{"compound": "AgAl3As2Se2", "space_group": "P-4m2", "method": "PET-MAD-S 1.6 (machine-learned potential)", "Voigt–Reuss–Hill shear modulus [GPa]": 28.03, "isotropic Young's modulus in the Voigt–Reuss–Hill (VRH) scheme [GPa]": 72.93, "elastic stiffness constant C11 [GPa]": 108.8, "elastic stiffness constant C12 [GPa]": 25.24, "elastic stiffness constant C13 [GPa]": 47.52, "elastic stiffness constant C33 [GPa]": 91.11}
{"compound": "Sc₅Sb₄Bi", "space_group": "Immm", "system": "Sn_Sb defect (site 2 of 2), 12.5% Sn", "method": "HSE06", "N(E) within ~0.4 eV of EF [states/eV per atom]": 0.162}
{"compound": "Ba₂PbF₆ (barium lead fluoride)", "space_group": "Immm", "system": "(100)-oriented surface, 4.3 Å film", "method": "HSE06", "computed direct gap Eg,dir [eV]": 6.418}
{"compound": "Nb4Pt", "space_group": "C2/m", "method": "PBEsol", "N(E) within ~0.2 eV of EF [states/eV per atom]": 0.804}
{"compound": "Fe-Ru-Co-Ni compound FeRu₃Co₂Ni₂", "space_group": "Fmm2", "method": "PBEsol", "average distance from Fe to its 12 nearest neighbors [Å]": 2.531}
{"compound": "Ag3TeSe3F", "space_group": "R3m", "method": "PBEsol", "median optical transition energy [eV]": 2.718, "hole conductivity effective mass (directional harmonic mean) [m₀]": 0.515}
{"compound": "Ta-Sn compound TaSn₂", "space_group": "P3₁12", "system": "Bi_Sn defect, 1 in 18", "method": "HISS", "N(E) within ~0.4 eV of EF [states/eV per atom]": 0.320}
{"compound": "AuAgRb₂Cs₂P₂", "space_group": "C2", "method": "PBEsol", "hole conductivity effective mass (directional harmonic mean) [m₀]": 1.814, "Voigt–Reuss–Hill shear modulus [GPa]": 8.07, "isotropic Young's modulus in the Voigt–Reuss–Hill (VRH) scheme [GPa]": 21.46, "highest phonon frequency at q = 0 for the cell used in the calculation [cm-1]": 298.0, "CsRbAuP–CsRbAgP mixing energy (Ama2 endmembers as reference) [meV/atom]": -1.439, "νH": 0.330}
{"compound": "CaZn2Al2", "space_group": "P4/nmm", "method": "HSE06", "remark": "doubtful: it includes the strain energy of another functional's geometry", "enthalpy of formation [eV per atom]": -0.24}
{"compound": "NbHfSeTe₃", "space_group": "Pm", "system": "neutral Nb_Te defect (site 2 of 3), 24-atom cell", "method": "HSE06+D3(BJ)", "N(E) within ~0.4 eV of EF [states/eV per atom]": 0.325}
{"compound": "ZrHf₂S₄Se₂", "space_group": "C2", "system": "2D form, 1 layer", "method": "HSE06+D3", "mean NN distance [Å]": 2.564, "distance between the outermost atomic planes [Å]": 3.211, "lattice parameter a [Å]": 6.367, "b-axis lattice constant [Å]": 11.02}
{"compound": "HfTa₃C₄ (hafnium tantalum carbide)", "space_group": "Cmmm", "system": "neutral V_Ta defect (site 2 of 2), 32-atom cell", "method": "HSE06", "N(E) within ~0.4 eV of EF [states/eV per atom]": 0.190}
{"compound": "HgCd₂Mg₂SeTe₄", "space_group": "C2", "method": "PBEsol", "average electron effective mass [m₀]": 0.09}
{"compound": "TlCuF₃ (thallium copper fluoride)", "space_group": "I4/mcm", "method": "TM", "N(E) within ~0.4 eV of EF [states/eV per atom]": 0.277}
{"compound": "Ti2Ta2AlC3", "space_group": "P3m1", "method": "HSE03", "N(E) within ~0.4 eV of EF [states/eV per atom]": 0.240, "Voigt–Reuss–Hill shear modulus [GPa]": 168.9, "isotropic Young's modulus in the Voigt–Reuss–Hill (VRH) scheme [GPa]": 403.5, "elastic stiffness constant C11 [GPa]": 463.9, "elastic stiffness constant C12 [GPa]": 112.5, "elastic stiffness constant C13 [GPa]": 112.8}
{"compound": "Ta-Ru-Co-Ga compound TaRuCoGa", "space_group": "F4̄3m", "system": "(110)-oriented surface, 4.3 Å film", "method": "PBEsol", "E_surf [J/m2]": 2.18}
{"compound": "BaZrO3", "space_group": "I4/mcm", "method": "HSE06", "remark": "doubtful: two programs disagree under PBEsol", "Voigt–Reuss–Hill shear modulus [GPa]": 97.53, "isotropic Young's modulus in the Voigt–Reuss–Hill (VRH) scheme [GPa]": 243.3, "elastic stiffness constant C44 [GPa]": 86.72, "νH": 0.247, "speed of sound (longitudinal, polycrystalline) [km s⁻¹]": 6.825, "polycrystalline transverse sound velocity [km s⁻¹]": 3.955, "observed": "BaZrO3 (Pm-3m): shear modulus = 103 GPa, Young's modulus = 243 GPa, Poisson's ratio = 0.237 (polycrystal, 96% dense, 298 K)"}
{"compound": "TlNiGaF₆ (thallium nickel gallium fluoride)", "space_group": "P312", "system": "neutral Niᵢ defect, 27-atom cell", "method": "HSE06", "maximum change in position of a host atom [Å]": 0.154}
{"compound": "Ti-Mo-Co compound Ti₂MoCo", "space_group": "Fm3̄m", "system": "vanadium dopant on a titanium site, 1 in 16", "method": "r²SCAN", "N(E) within ~0.4 eV of EF [states/eV per atom]": 0.831}
{"compound": "zinc blende GaSb", "system": "Zr_Ga defect, 1 in 16", "method": "AM05", "total magnetic moment per cell [Bohr magnetons]": 0.924, "largest on-site spin moment [Bohr magnetons]": 0.460}
{"compound": "Ti₂RhN (titanium rhodium nitride)", "space_group": "R3̄m", "system": "(112̄0)-oriented surface, 5.8 Å film", "method": "r²SCAN", "work function Φ [eV]": 3.50}
{"compound": "CuPS", "space_group": "Pnma", "system": "C substituting for P, 1 in 8", "method": "HSE06", "N(E) within ~0.4 eV of EF [states/eV per atom]": 0.149}
{"compound": "Nb-Mo-Al compound Nb₃MoAl₄", "space_group": "I4mm", "method": "SevenNet-l3i5 (machine-learned potential)", "bulk elastic modulus [GPa]": 146}
{"compound": "Fe2Pt2Ni3", "space_group": "C2/m", "method": "EAM (force field)", "average volume per atom [Å³ per atom]": 12.0}